* LaCuOTe (lanthanum copper oxytelluride) in No. 129: vdW-DF2 lowest Γ-point phonon frequency excluding acoustic modes (imaginary reported as negative) -27.81 cm-1
* GeSb3 in R-3m: HSE06 hybrid DFT lowest Γ-point phonon frequency excluding acoustic modes (imaginary reported as negative) 46.09 cm-1
* intermetallic TaWMo4 in No. 65, (010) biaxial strain, ε = -2%: r2SCAN meta-GGA lowest Γ-point phonon frequency excluding acoustic modes (imaginary reported as negative) 143.2 cm-1
* In2GaAl2As5 in R3m: PET-MAD-S 1.6 (machine-learned potential) lowest Γ-point phonon frequency excluding acoustic modes (imaginary reported as negative) 36.46 cm-1, κ_l,avg (300 K) 18.70 W m⁻¹ K⁻¹, κ_L perpendicular to c at 300 K 22.44 W m⁻¹ K⁻¹, average κ_L at 300 K (isotopically pure) 18.76 W m⁻¹ K⁻¹
* calcium zinc phosphide (CaZnP) in No. 12, +3% [010] uniaxial strain, lateral dimensions fixed: r2SCAN meta-GGA lowest Γ-point phonon frequency excluding acoustic modes (imaginary reported as negative) 119.7 cm-1
* AlB4N5 in R3m, at 10 GPa: DFT (PBEsol) lowest Γ-point phonon frequency excluding acoustic modes (imaginary reported as negative) 170.1 cm-1, κ_l,avg (300 K) 242.5 W m⁻¹ K⁻¹, κ_L perpendicular to c at 300 K 320.0 W m⁻¹ K⁻¹, average κ_L at 300 K (isotopically pure) 298.6 W m⁻¹ K⁻¹
* AlCl3 (aluminium trichloride) in No. 148: rVV10 lowest Γ-point phonon frequency excluding acoustic modes (imaginary reported as negative) 114.3 cm-1
* WVSiGe3 in No. 38: PET-OMat-S (machine-learned potential) lowest Γ-point phonon frequency excluding acoustic modes (imaginary reported as negative) 129.1 cm-1
* KIrS2 in P-3m1, on the lattice of KIrSe2: DFT (PBEsol) lowest Γ-point phonon frequency excluding acoustic modes (imaginary reported as negative) 67.08 cm-1, average high-frequency dielectric constant 9.202, directionally averaged long-wavelength refractive index 3.034
* Ge3Sc2SeTe5 in No. 160: rVV10 lowest Γ-point phonon frequency excluding acoustic modes (imaginary reported as negative) 23.52 cm-1
* AlB2-type zirconium boride, (10-10) biaxial strain, ε = +0.5%: r2SCAN meta-GGA lowest Γ-point phonon frequency excluding acoustic modes (imaginary reported as negative) 445.3 cm-1
* 1T-ZrTe2 in P-3m1, +4.5% uniaxial strain along [1-100]: rVV10 lowest Γ-point phonon frequency excluding acoustic modes (imaginary reported as negative) 94.51 cm-1
* copper mercury indium selenide (CuHg2InSe4) in No. 121, lattice fixed to that of CuHg2GaSe4: N12 lowest Γ-point phonon frequency excluding acoustic modes (imaginary reported as negative) 30.39 cm-1
* Cd3Be3S2Se4 in No. 156: r2SCAN meta-GGA lowest Γ-point phonon frequency excluding acoustic modes (imaginary reported as negative) 25.90 cm-1
* Bi2AsN in No. 123, lattice fixed to that of Y2AsN: PET-OMat-S (machine-learned potential) lowest Γ-point phonon frequency excluding acoustic modes (imaginary reported as negative) -240.9 cm-1
* Mg2GeO4 (magnesium orthogermanate) in No. 36, P = 5 GPa: DFT (PBEsol) lowest Γ-point phonon frequency excluding acoustic modes (imaginary reported as negative) 70.35 cm-1, average high-frequency dielectric constant 3.666, directionally averaged long-wavelength refractive index 1.915 [measured: Mg2GeO4 (Fd-3m) at ambient pressure: refractive index = 1.769 (powder, at 589 nm, grain immersion in white light)]